DFT results

With BLYP, we obtain for WMoN2 (P-6m2) (+2% biaxial strain in the (0001) plane) a mean atomic volume of 11.0 Å³/atom.
Calculations on 2H-silicon carbide (started as wurtzite) with PBE+D3(BJ) yield a mean atomic volume of 10.3 Å³/atom. As measured, it has a volume of 10.34 Å³/atom (diffraction).
Calculations on tetragonal Ge$_2$HfSnO$_6$ (P4/mmm) with r2SCAN+rVV10 yield a mean atomic volume of 13.2 Å³/atom.
Calculations on cubic titanium(IV) sulfide with PET-OMat-S (machine-learned potential) yield a mean atomic volume of 19.8 Å³/atom. In experiments on TiS2 (C2/m), the volume is 39.12 Å³/atom (diffraction).
With PET-OMat-S+D3(BJ) (machine-learned potential), we obtain for trigonal Hf$_2$ZrSe$_6$ (P$\bar{3}$m1) (-2.4% biaxial strain in the (0001) plane) a mean atomic volume of 23.4 Å³/atom.
Calculations on CuInSSe (Pmm2) (-1.5% uniaxial strain along [100]) with DFT-PBEsol yield a mean atomic volume of 22.3 Å³/atom.
Calculations on monoclinic PdNi$_7$ (P2/m) (+3% biaxial strain in the (001) plane) with MEAM (force field) yield a mean atomic volume of 12.0 Å³/atom.
With MACE-MPA-0 (machine-learned potential), we obtain for orthorhombic NaYIr$_5$Ag$_5$ (Cmm2) a mean atomic volume of 19.3 Å³/atom.
With PET-OMAD-S (machine-learned potential), we obtain for HfZrO4 (P21) (-0.8% biaxial strain in the (100) plane) a mean atomic volume of 11.3 Å³/atom.
With DFT-PBEsol, we obtain for KNbH3 (Pm-3m) a mean atomic volume of 12.1 Å³/atom.
With DFT-r2SCAN, we obtain for cubic K$_3$W$_4$O$_{12}$ (Im$\bar{3}$m) a mean atomic volume of 12.4 Å³/atom.
Calculations on monoclinic ordered Mo$_{0.4}$W$_{0.6}$ (C2/m) with MACE-MPA-0 (machine-learned potential) yield a mean atomic volume of 15.9 Å³/atom.
With PBE+D4, we obtain for InGaAl2N4 (Cm) (uniaxially strained by +1.5% along [001]) a mean atomic volume of 12.0 Å³/atom.
With DFT-PBEsol, we obtain for antiperovskite Sr$_3$PbO a mean atomic volume of 26.9 Å³/atom. In the lab, Sr3PbO (Pm-3m) shows a volume of 27.32 Å³/atom (diffraction).
With DFT-PBE, we obtain for orthorhombic TaNbWC$_3$ (Imm2) a mean atomic volume of 11.0 Å³/atom.
Calculations on La2YAl3O9 (Cmmm) (+0.8% biaxial strain in the (001) plane) with DFT-PBEsol yield a mean atomic volume of 10.6 Å³/atom.